Simulation summary

When theta-aluminium oxide is calculated with hybrid DFT (HSE06), the theoretical minimum vertical gap between the valence and conduction bands is 6.91 eV, the crystal density is 3.62 g/cc and the energy relative to competing phases is 21 meV per atom. Experimentally, it has a density of 3.56 g/cm³ (θ, 293 K). Experimentally, Al2O3 (α (sapphire), R-3c) has a band gap of 8.8 eV.
We ran hybrid DFT (HSE06) on Sc₂SeS₂ (space group Immm, No. 71) and found that its theoretical minimum vertical gap between the valence and conduction bands is 2.59 eV, its theoretical fundamental gap including spin–orbit effects is 2.10 eV, its crystal density is 3.39 g/cc and its energy relative to competing phases is 17 meV per atom.
When TiAlO₃F (space group P4₂/m, No. 84) is calculated with hybrid DFT (HSE06), the theoretical minimum vertical gap between the valence and conduction bands is 4.01 eV.
When half-Heusler RuZrTe is calculated with hybrid DFT (HSE06), the theoretical minimum vertical gap between the valence and conduction bands is 1.75 eV and the theoretical fundamental gap including spin–orbit effects is 1.70 eV.
When Sr₃WO₆ (tristrontium tungstate) (space group R-3, No. 148) is calculated with r2SCANh, the theoretical minimum vertical gap between the valence and conduction bands is 4.57 eV, the crystal density is 6.07 g/cc and the energy relative to competing phases is 26 meV per atom.
We ran hybrid DFT (HSE06) on Al₂ZnGeP₄ (space group I-42m, No. 121) and found that its theoretical minimum vertical gap between the valence and conduction bands is 2.29 eV, its theoretical fundamental gap including spin–orbit effects is 2.03 eV, its crystal density is 3.23 g/cc and its energy relative to competing phases is 4 meV per atom.
When InNaSe₂ (space group R-3m, No. 166) is calculated with hybrid DFT (HSE06), the theoretical minimum vertical gap between the valence and conduction bands is 2.11 eV and the theoretical fundamental gap including spin–orbit effects is 1.78 eV.
When Sc3Ga5O12 (space group Ia-3d) is calculated with hybrid DFT (HSE06), the theoretical minimum vertical gap between the valence and conduction bands is 5.45 eV, the theoretical fundamental gap including spin–orbit effects is 5.45 eV, the crystal density is 5.26 g/cc and the energy relative to competing phases is 58 meV per atom.
When Be₂CdSe₃ (space group Cmc2₁, No. 36) is calculated with hybrid DFT (HSE06), the theoretical minimum vertical gap between the valence and conduction bands is 3.41 eV, the crystal density is 5.02 g/cc and the energy relative to competing phases is 30 meV per atom.
When NbNiSr₂O₆ (space group I4/m, No. 87) is calculated with hybrid DFT (HSE06), the theoretical minimum vertical gap between the valence and conduction bands is 1.20 eV.
We ran hybrid DFT (HSE06) on Cd₂P₃Cl (space group C2/c, No. 15) and found that its theoretical minimum vertical gap between the valence and conduction bands is 2.36 eV.
When MgCu₁₄O₁₆ (space group P-1, No. 2) is calculated with r2SCAN+U+rVV10, the theoretical minimum vertical gap between the valence and conduction bands is 0.33 eV.
When PdGeO₃ (space group Pnma, No. 62) is calculated with hybrid DFT (HSE06), the theoretical minimum vertical gap between the valence and conduction bands is 2.48 eV.
When GeS (space group P31c) is calculated with hybrid DFT (HSE06), the theoretical minimum vertical gap between the valence and conduction bands is 0.87 eV. Experimentally, GeS (Pnma) has a smallest direct gap of 1.6 eV (single crystal, room-temperature absorption).
When OsPt3Sb3As3Te2 (space group P21) is calculated with hybrid DFT (HSE06), the theoretical minimum vertical gap between the valence and conduction bands is 0.59 eV and the theoretical fundamental gap including spin–orbit effects is 0.47 eV.
When MgGeO₃ (magnesium metagermanate) (space group R3c, No. 161) is calculated with HSEsol, the theoretical minimum vertical gap between the valence and conduction bands is 5.03 eV, the crystal density is 5.22 g/cc and the energy relative to competing phases is 69 meV per atom. Experimentally, MgGeO3 (Pbca) has an optical gap of 5.68 eV (polycrystal, 295 K, diffuse reflectance). Experimentally, MgGeO3 (ilmenite, R-3) has a density of 4.97 g/cm³.
When In₂Ba₂Te₃ (space group R-3m, No. 166) is calculated with hybrid DFT (HSE06), the theoretical minimum vertical gap between the valence and conduction bands is 1.70 eV and the theoretical fundamental gap including spin–orbit effects is 1.18 eV.
We ran DFT (r2SCAN) on BaTa2O6 (space group Pbam) and found that its theoretical minimum vertical gap between the valence and conduction bands is 4.08 eV. Measurements on BaTa2O6 (tetragonal, P4/mbm) find a band gap of 3.8 eV.
We ran hybrid DFT (HSE06) on AgThAsO (space group Cmme, No. 67) and found that its theoretical minimum vertical gap between the valence and conduction bands is 0.97 eV and its theoretical fundamental gap including spin–orbit effects is 0.65 eV.
When MgLi₂SiTe₂Se₂ (space group Pc, No. 7) is calculated with hybrid DFT (HSE06), the theoretical minimum vertical gap between the valence and conduction bands is 3.05 eV and the theoretical fundamental gap including spin–orbit effects is 2.83 eV.
We ran hybrid DFT (HSE06) on SnBa₂Te₃ (space group P2₁/c, No. 14) and found that its theoretical minimum vertical gap between the valence and conduction bands is 2.00 eV, its theoretical fundamental gap including spin–orbit effects is 1.90 eV, its crystal density is 5.13 g/cc and its energy relative to competing phases is 34 meV per atom.
When SnHf₃O₈ (space group P-1, No. 2) is calculated with hybrid DFT (HSE06), the theoretical minimum vertical gap between the valence and conduction bands is 4.99 eV and the theoretical fundamental gap including spin–orbit effects is 5.00 eV.
We ran r2SCAN+rVV10 on TiPbO₄ (space group Cmm2, No. 35) and found that its theoretical minimum vertical gap between the valence and conduction bands is 1.54 eV.
When Mg3ZnO4 (space group R-3m) is calculated with hybrid DFT (HSE06), the theoretical minimum vertical gap between the valence and conduction bands is 5.23 eV, the crystal density is 4.47 g/cc and the energy relative to competing phases is 33 meV per atom.
We ran hybrid DFT (HSE06) on Zn4Ta2O9 (space group P-3c1) and found that its theoretical minimum vertical gap between the valence and conduction bands is 4.88 eV and its theoretical fundamental gap including spin–orbit effects is 4.77 eV.
We ran hybrid DFT (HSE06) on HfBa₂Se₂S₂ (space group I4/mmm, No. 139) and found that its theoretical minimum vertical gap between the valence and conduction bands is 1.37 eV and its theoretical fundamental gap including spin–orbit effects is 1.24 eV.
We ran hybrid DFT (HSE06) on NiMgO₂ (space group P4/mmm, No. 123) and found that its theoretical minimum vertical gap between the valence and conduction bands is 5.04 eV, its crystal density is 5.22 g/cc and its energy relative to competing phases is -4 meV per atom.
We ran hybrid DFT (HSE06) on cubic perovskite praseodymium aluminate (remark: 4f levels left out) and found that its theoretical minimum vertical gap between the valence and conduction bands is 4.76 eV.
We ran hybrid DFT (HSE06) on IrY₂O₆ (space group P2₁/c, No. 14) and found that its theoretical minimum vertical gap between the valence and conduction bands is 1.85 eV and its theoretical fundamental gap including spin–orbit effects is 1.74 eV.
When MnZnCa₃O₆ (space group R-3c, No. 167) is calculated with hybrid DFT (HSE06), the theoretical minimum vertical gap between the valence and conduction bands is 4.36 eV.
When Zr2NbO2N3 (space group Cmcm) is calculated with hybrid DFT (HSE06), the theoretical minimum vertical gap between the valence and conduction bands is 3.70 eV and the crystal density is 5.28 g/cc.
We ran r2SCANh on FeVO₄ (iron(III) vanadate) (space group P-1, No. 2) and found that its theoretical minimum vertical gap between the valence and conduction bands is 3.19 eV, its crystal density is 3.08 g/cc and its energy relative to competing phases is 16 meV per atom. In experiments on FeVO4 (phase I, P-1), the band gap is 2.1 eV. In experiments on FeVO4 (phase not stated), the density is 3.65 g/cm³ (crystalline phase).